DFT results

Crystal	Space group	Case	Theory	Volume [Å³ per atom]	lab value
NbC	F-43m	+1.5% uniaxial strain along [111]	PBEsol	13.9	unstrained NbC (Fm-3m): volume 11.16 Å³/atom (diffraction)
BiSe	Fm-3m	at 2 GPa	GFN1-xTB (tight binding)	25.7	BiSe (Fm-3m) at ambient pressure: volume 26.87 Å³/atom (diffraction)
CuIr3Ni2	P3m1, No. 156	-	PBE	13.2	-
zinc-blende ZnS	F-43m, No. 216	-	r2SCAN+D3(BJ)	19.3	volume 19.09 Å³/atom (diffraction)
MgGeO3	Cm, No. 8	+1% uniaxial strain along [100]	PET-OMat-S+D3(BJ) (machine-learned potential)	11.0	unstrained MgGeO3 (C2/c): volume 10.88 Å³/atom (293 K, diffraction)
Zr2TiMoN4	I-4m2, No. 119	-	PBEsol	10.7	-
Sr6CN2S	P4/mmm, No. 123	-	PET-MAD-S 1.6 (machine-learned potential)	24.8	-
B3Sb2As	Imm2	+1.5% biaxial strain in the (001) plane	PBEsol	16.8	-
PtPd2CoSi4	Pm	-	SevenNet-0 (machine-learned potential)	14.5	-
Ga2BC2	I4/mmm, No. 139	-	RPBE	11.6	-
BaCrSb2	I4/mmm, No. 139	-1.5% uniaxial strain along [001]	SevenNet-0 (machine-learned potential)	29.8	-
ordered Sc0.8In0.2N	R-3m, No. 166	-1.5% biaxial strain in the (0001) plane	PBEsol	11.2	-
HfZr5N6	P-6m2, No. 187	-1% biaxial strain in the (10-10) plane	r²SCAN	11.8	-
ordered CdS0.8Se0.2	R3m, No. 160	at 4 GPa	vdW-DF-C09	24.3	-
BiPSe4	Cmcm	-	r²SCAN	31.2	-
4H-Si	-	+3% biaxial strain in the (11-20) plane	modified Tersoff (force field)	20.7	unstrained Si (Fd-3m): volume 20.02 Å³/atom (diffraction)
MgAl2S4	Pnma	-	PET-OMat-S+D3(BJ) (machine-learned potential)	18.8	volume 19.10 Å³/atom (diffraction)
KZnVF7	Cmcm	-	PBE+U	13.5	-
Pt4Pd2GeSi2	Immm, No. 71	+3% uniaxial strain along [010]	PET-OMat-S (machine-learned potential)	16.2	-
AlInN2	R3m	-	PBE	13.2	-
Pb3O4	P42/mbc, No. 135	+1% uniaxial strain along [100]	PBEsol	18.5	unstrained Pb3O4 (P42/mbc): volume 18.20 Å³/atom (293 K, diffraction)
PdS	P42/mmc, No. 131	-	PBE	19.3	PdS (P42/m): volume 17.08 Å³/atom (diffraction)
alpha-NaOH	Cmcm	-1.5% uniaxial strain along [100]	LAK	10.1	unstrained NaOH (P21/m): volume 10.98 Å³/atom (diffraction)
BiSbO4	Cmmm, No. 65	+0.8% biaxial strain in the (001) plane	MACE-MPA-0 (machine-learned potential)	14.9	unstrained BiSbO4 (C2/c): volume 12.86 Å³/atom (293 K, diffraction)
PtSeTe	P3m1, No. 156	-	PBE	24.2	-
In2B4N3P3	Amm2	-	PBE+D3(BJ)	15.1	-
DyFeSi2	Immm	-	PBE	16.4	-
BiSb3Se2Te4	R3m, No. 160	-	PET-OMat-S+D3(BJ) (machine-learned potential)	30.5	-
Ga3AlIn2N6	P31m, No. 157	-3% uniaxial strain along [1-100]	PET-OMat-S+D3(BJ) (machine-learned potential)	12.4	-
InGaMgO4	R3m	-1.5% biaxial strain in the (0001) plane	PBEsol	11.5	-
Lu2O3	P6/mmm, No. 191	-	PBEsol	16.6	Lu2O3 (I213): volume 14.02 Å³/atom (diffraction)
ordered Hg0.5Zn0.5O	Cmmm, No. 65	+1.2% uniaxial strain along [100]	LDA	14.7	-